First-principles data

crystal & symmetry & case & functional & remark & energy of formation [eV per atom] & experimental value \\
\hline
ordered MoSe0.5Te1.5 & P-6m2, no. 187 & - & LDA & doubtful: it includes the strain energy of another functional's geometry & -0.37 & - \\
BaPtO2 & R-3m, no. 166 & - & GGA-PBEsol & doubtful: it includes the strain energy of another functional's geometry & -1.34 & - \\
Ca2HfSnO6 & P4/mmm, no. 123 & - & GGA-PBE & - & -2.64 & - \\
Co4HfZrSi4 & Cmmm & - & GGA-PBE & doubtful: it includes the strain energy of another functional's geometry & -0.78 & - \\
K2CuFeH6 & P4/mmm & - & AM05 & - & 0.07 & - \\
zincblende molybdenum mononitride & - & - & PET-OMat-S (machine-learned potential) & - & -0.16 & MoN (phase not stated): formation enthalpy -17 kcal/mol \\
PbCl2 & - & sheet & GGA-PBEsol & - & -1.13 & - \\
Sc2YN3 & I4/mmm, no. 139 & - & revPBE & doubtful: it includes the strain energy of another functional's geometry & -1.63 & - \\
Sn2SeS3 & R-3m & - & GGA-PBEsol & - & -0.41 & - \\
Sr5Si3 & I4/mcm, no. 140 & - & GGA-PBEsol & doubtful: it includes the strain energy of another functional's geometry & -0.42 & formation enthalpy -350 kJ/mol (powder, 298 K, Knudsen effusion mass spectrometry and weight loss) \\
CSiO4 & F-43m, no. 216 & - & GGA-PBE & doubtful: it includes the strain energy of another functional's geometry & -1.63 & - \\
LaTi2TaO8 & I-4m2, no. 119 & - & SevenNet-l3i5 (machine-learned potential) & - & -2.96 & - \\